formula	space group	experiment	theory	remark	result
monoclinic WO2	-	a = 5.575, b = 4.9, c = 5.663 Å (polycrystal, powder X-ray diffraction, on the paper's own axes)	GGA-PBEsol	-	unit-cell edge length a 5.564 Å; b 4.896 Å; cell length c 5.655 Å; angle β between lattice vectors a and c 120.88 degrees
Cr2S3O12	R-3, rhombohedral	a = 8.132, c = 21.943 Å (hexagonal)	r2SCAN+D3	D3 may have made this false	unit-cell edge length a 8.151 Å; cell length c 22.174 Å
SnSr2S3F2	Pnma, orthorhombic	a = 5.936, b = 18.842, c = 5.949 Å (diffraction, on the paper's own axes)	r²SCAN	-	unit-cell edge length a 5.966 Å; b 18.902 Å; cell length c 5.971 Å
cotunnite-type CaH2	Pnma, orthorhombic	a = 5.925, b = 3.581, c = 6.776 Å (diffraction, on the paper's own axes)	SCAN	-	unit-cell edge length a 5.868 Å; b 3.546 Å; cell length c 6.742 Å
TaTlS3	Pnma, orthorhombic	a = 9.228, b = 3.503, c = 14.209 Å (diffraction, on the paper's own axes)	optB88-vdW	-	unit-cell edge length a 9.302 Å; b 3.523 Å; cell length c 14.398 Å
colquiriite-type AlSrLiF6	-	a = 5.084, c = 10.21 Å (LiCaAlF6 type)	HSEsol	-	unit-cell edge length a 5.040 Å; cell length c 10.200 Å
B11 AuTi	-	a = 3.33 Å (TiCu type (B11), room-temperature phase)	HSE	-	unit-cell edge length a 3.289 Å; cell length c 6.178 Å
Ba2V4Te3O18	C2/c	-	BEEF-vdW	it relaxed far from the starting structure	unit-cell edge length a 20.732 Å; b 5.867 Å; cell length c 14.936 Å; angle β between lattice vectors a and c 99.25 degrees